First-principles data

## Ba32Y15AgO48F16 (Cm)
r²SCAN results
volume: 18.7 Å^3/atom

## GaAsO4 (Cmcm)
r2SCAN+rVV10 results
volume: 11.0 Å^3/atom
experiment: GaAsO4 (P3121): volume = 13.61 Å³/atom (173 K, diffraction)

## Be4CoFe (F-43m)
r²SCAN results
volume: 8.6 Å^3/atom

## Sc2Mg3GeS4 (Cm)
HSEsol results
volume: 18.3 Å^3/atom

## TaO2F (P3121)
r²SCAN results
volume: 15.0 Å^3/atom

## K4H3N7O21 (P1)
r2SCAN+rVV10 results
volume: 13.3 Å^3/atom

## WZrTeO8 (C2)
r²SCAN results
volume: 13.2 Å^3/atom

## Co9S8 (Fm-3m)
r2SCAN+rVV10 results
volume: 13.3 Å^3/atom
experiment: volume = 14.39 Å³/atom (diffraction)

## Nb4Ti4Ba6O19 (Cm)
r²SCAN results
volume: 13.8 Å^3/atom

## GaInSe3 (R3m)
r2SCAN+rVV10 results
volume: 25.5 Å^3/atom

## Sn2InNi2Sb (R-3m)
PBEsol results
volume: 19.8 Å^3/atom

## In2SrBa2O6 (I4/mmm)
HSE06 results
volume: 16.5 Å^3/atom

## Nb2Si (Pnma)
r²SCAN results
volume: 16.5 Å^3/atom

## CaBa6I2F12 (P-6)
r²SCAN results
volume: 20.0 Å^3/atom

## Ga4AlN5 (I-4m2)
r2SCAN+rVV10 results
volume: 11.1 Å^3/atom

## In2Hf5B8 (P-3m1)
r²SCAN results
volume: 12.4 Å^3/atom